Simulation summary

PBE+D3(BJ) run on MoReSn2S8 (space group P3m1), +1.2% uniaxial strain along [11-20] finished: mean transverse strain = -0.344 %
rev-vdW-DF2 run on PbSnBr2I2 (space group Pm) finished: lattice constant a = 7.690 Å, lattice constant b = 4.448 Å, lattice constant c = 33.54 Å, density = 5.352 g/cm³, mean distance to the nearest neighbour = 3.096 Å, β of the conventional cell = 90.46 °
LAK run on rock salt HfC finished: bulk modulus = 250 GPa [observed: bulk modulus 243 GPa (rock salt, single crystal, from measured single-crystal elastic constants)]
PBE+D3(BJ) run on rosiaite-type SrSb2O6, (0001)-plane biaxial strain: +3% finished: volume = 15.4 Å³ per atom [observed: unstrained SrSb2O6 (P-31m): volume 14.35 Å³/atom (294 K, diffraction)]